{"formula": "LaNiAl₄Ge₂", "sg": "R-3m", "case": "+1% biaxial strain in the (0001) plane", "xc": "r²SCAN+rVV10", "V/N [Å3/atom]": 19.6}
{"formula": "LaAu₂ZnGe₂", "sg": "P-3m1", "xc": "PBEsol", "V/N [Å3/atom]": 19.4}
{"formula": "epsilon-InSe", "sg": "P-6m2", "xc": "PET-OMat-S+D3(BJ) (machine-learned potential)", "V/N [Å3/atom]": 29.3}
{"formula": "SnGeSi", "sg": "P-3m1", "xc": "SCAN+rVV10", "V/N [Å3/atom]": 25.2}
{"formula": "A15 V3Ir", "sg": "Pm-3n", "case": "+1.5% uniaxial strain along [001]", "xc": "r²SCAN+SOC", "V/N [Å3/atom]": 13.6, "observed": "unstrained V3Ir (Pm-3n): volume 13.70 Å³/atom (diffraction)"}
{"formula": "La₂RuPd", "sg": "Amm2", "xc": "r²SCAN+D3(BJ)", "V/N [Å3/atom]": 23.9}
{"formula": "InGa₂PAs₂", "sg": "I-4m2", "xc": "PBEsol", "V/N [Å3/atom]": 23.5}
{"formula": "Li2MgSnSe2Te2", "sg": "C2", "xc": "LDA", "V/N [Å3/atom]": 27.4}
{"formula": "3C-SiC", "sg": "F-43m", "xc": "CAM-B3LYP", "V/N [Å3/atom]": 10.3, "observed": "volume 10.35 Å³/atom (diffraction)"}
{"formula": "TaMoCSe2", "sg": "P3m1", "xc": "r²SCAN+D3(BJ)", "V/N [Å3/atom]": 16.7}
{"formula": "Au₃AsTe₄", "sg": "I-42m", "xc": "r2SCAN", "V/N [Å3/atom]": 30.7}
{"formula": "MgAuSb", "sg": "F-43m", "xc": "LDA", "V/N [Å3/atom]": 21.7}
{"formula": "SrPbS2", "sg": "P4/mmm", "xc": "PET-OMat-S (machine-learned potential)", "V/N [Å3/atom]": 27.5}
{"formula": "Ca₃Al₂S₆", "sg": "R3", "xc": "PBEsol", "V/N [Å3/atom]": 24.3}
{"formula": "Ti₂O₃", "sg": "Immm", "xc": "GFN1-xTB (tight binding)", "V/N [Å3/atom]": 10.0, "observed": "Ti2O3 (R-3c): volume 10.44 Å³/atom (diffraction)"}
{"formula": "NbWSiC3", "sg": "P3m1", "case": "-0.8% biaxial strain in the (10-10) plane", "xc": "PET-OMat-S (machine-learned potential)", "V/N [Å3/atom]": 12.5}